DFT results

## RbNbS3 (Cmc21), gap: HSE06, wavelength: 780, thickness: 500
r2SCAN+rVV10 with independent particles and HSE06's gap results
independent-particle electronic dielectric constant: 7.32

## GaAl2AsS3 (Pmm2)
r2SCAN+rVV10 with independent particles and HSE06's gap results
independent-particle electronic dielectric constant: 5.68
Abbe number V_d: 16.1
variation of the optical absorption onset with polarisation: 0.52 eV
maximum theoretical power conversion efficiency (PCE) of a solar absorber layer 500 nm thick: 2.1 %
abs. coeff. (589 nm): 0.00 per μm

## RaTeI (P21/c)
r2SCAN+rVV10 with independent particles and HSE06's gap results
independent-particle electronic dielectric constant: 7.14
variation of the optical absorption onset with polarisation: 1.26 eV
maximum theoretical power conversion efficiency (PCE) of a solar absorber layer 500 nm thick: 18.7 %
abs. coeff. (589 nm): 35.41 per μm

## zirconium nitride chloride (ZrNCl) (R-3m)
r2SCAN+rVV10 with independent particles and HSE06's gap results
independent-particle electronic dielectric constant: 5.33
Abbe number V_d: 21.0
variation of the optical absorption onset with polarisation: 0.25 eV
maximum theoretical power conversion efficiency (PCE) of a solar absorber layer 500 nm thick: 0.7 %
abs. coeff. (589 nm): 0.00 per μm
lab value: electronic permittivity = 5 (in the basal plane, optical reflectivity)